crystal, symmetry, case, functional, remark, result, experiment
TaWSe3Te, P3m1, +2% uniaxial strain along [1-100], rev-vdW-DF2, -, average strain perpendicular to the loading direction -0.428 %, -
cubic Ni3Zn, "Pm-3m, no. 221", -, SevenNet-l3i5 (machine-learned potential), -, lowest optical-branch frequency at the BZ center (negative for an imaginary mode) 170.7 cm^-1, -
InGaAl2N4, I-4, at 2.5 GPa, GGA-PBEsol, -, volume change -1.341 %, -
hexagonal Zr4CdGeC2, "P-6m2, no. 187", on the lattice of Zr4ZnGeC2, GGA-PBE, -, density of states within about 0.2 eV of the Fermi energy 0.504 states/eV per atom, -
rhombohedral NaHTa2O6, "R3, no. 146", -, GGA-PBE, -, V/N 12.9 Å³ per atom, -
ZnAl2CGe, P3m1, at 4 GPa, GGA-PBE, -, density of states within about 0.2 eV of the Fermi energy 0.379 states/eV per atom, -
orthorhombic ordered Sn0.5Ge0.25Si0.25, "Pmm2, no. 25", +2% biaxial strain in the (001) plane, GFN1-xTB (tight binding), -, lowest optical-branch frequency at the BZ center (negative for an imaginary mode) 19.78 cm^-1, -
monoclinic Ga6AlAs6Sb, "Cm, no. 8", -0.8% biaxial strain in the (001) plane, GGA-PBEsol, -, V/N 23.6 Å³ per atom, -
TiSnSe4, -, "two-dimensional crystal, -1.5% biaxial strain in its plane", GGA-PBE, -, workfunction 5.67 eV, -
MnSeO3F, P21/c, -, r²SCAN, -, maximum local spin moment 3.780 μB, -
Ruddlesden-Popper strontium orthostannate, "I4/mmm, no. 139", +0.75% biaxial strain in the (001) plane, GGA-PBE, -, V/N 15.5 Å³ per atom, -
tetragonal Ca2SnPBr3, "P4/mmm, no. 123", -, r²SCAN, -, lattice constant a 5.941 Å; c lattice constant 5.868 Å; ρ_calc 3.765 g/cm³; average nearest-neighbor distance 2.939 Å, -
hexagonal NiFe, "P-6m2, no. 187", -, GGA-PBEsol, -, total magnetic moment per atom 1.54 μB/atom, "Fe0.5Ni0.5 (alloy, Fm-3m): saturation moment per atom = 1.65 μB (magnetisation)"
ordered SnS0.5Se0.5, -, "two-dimensional crystal, +2.4% uniaxial strain along a shortest lattice vector", rev-vdW-DF2, doubtful, valence band maximum below the vacuum level 4.51 eV, -
YVO4, I41/amd, -1.5% uniaxial strain along [110], GGA-PBEsol, -, average strain perpendicular to the loading direction 0.620 %, -
tetragonal SnTa2CGe2, "I-4m2, no. 119", -, RPBE, -, V/N 22.7 Å³ per atom, -
trigonal SrGaSnH, "P3m1, no. 156", -, GGA-PBEsol, -, lowest optical-branch frequency at the BZ center (negative for an imaginary mode) 105.9 cm^-1, -
Ti3Cr2N5, C2/m, +1.6% biaxial strain in the (010) plane, MACE-MPA-0 (machine-learned potential), -, V/N 9.2 Å³ per atom, -
hexagonal W2Mo5N7, "P-6m2, no. 187", -2.25% biaxial strain in the (0001) plane, GGA-PBE, -, density of states within about 0.4 eV of the Fermi energy 0.543 states/eV per atom; strain-induced change in total energy 21.88 meV per atom; average in-plane stress (tensile positive) -15.60 GPa, -
rhombohedral NaBiSn2O6, "R3, no. 146", at 4 GPa, MACE-MPA-0 (machine-learned potential), -, V/N 13.0 Å³ per atom, -
trigonal ordered In0.75Ga0.25Se0.75S0.25, "P3m1, no. 156", -, r²SCAN+rVV10, -, elastic stiffness c13 12.25 GPa; elastic stiffness c33 32.94 GPa; elastic stiffness c44 9.56 GPa, -
orthorhombic Ga2AlNP2, "Imm2, no. 44", -, r²SCAN+rVV10, -, calculated energy band gap 0.67 eV, -
monoclinic GeSi2N4, "Cc, no. 9", "-2.4% uniaxial strain along [010], other dimensions held", HSE06@PBE, -, calculated smallest direct gap 5.078 eV, -
orthorhombic WRuCuAl, "Pmmm, no. 47", at 5 GPa, WC, -, density of states within about 0.2 eV of the Fermi energy 0.465 states/eV per atom; ⟨vF⟩ 5.177 10⁵ m/s, -
orthorhombic ordered Ga0.25Al0.75N, "Pmc21, no. 26", Pmc21 order with 33% unlike pairs, LDA, doubtful: it includes the strain energy of another functional's geometry, E_form -1.52 eV/atom, -
Sr2ZrMnO6, P4/mmm, -, GGA-PBE, not the ground state, lattice constant a 4.058 Å; c lattice constant 7.930 Å; ρ_calc 5.308 g/cm³; average nearest-neighbor distance 2.117 Å, -
orthorhombic NaHZnSiO4, "P212121, no. 19", +2.25% biaxial strain in the (100) plane, GGA-PBEsol, -, maximum first-shell bond length around sodium 2.844 Å; lattice strain perpendicular to the (100) planes -1.564 %, -
rhombohedral ordered HTa0.5Nb0.5S3, "R3, no. 146", -, PBE+D3(BJ), -, V/N 16.1 Å³ per atom, -
hexagonal RbPb2AsBr2, "P-6m2, no. 187", -, GW (G0W0 from PBE), -, calculated energy band gap 0.37 eV, -
PbSrSn2O6, P-6m2, -, GGA-PBEsol, -, electron effective mass m* 0.54 m₀, -
hexagonal hafnium orthosilicate, "P-6m2, no. 187", -, GGA-PBEsol, doubtful, hole eff. mass (directional harmonic avg.) 2.038 m₀, -
cubic perovskite PbSnO3, Pm-3m, at 3 GPa, LDA, doubtful, hole eff. mass (directional harmonic avg.) 1.385 m₀, -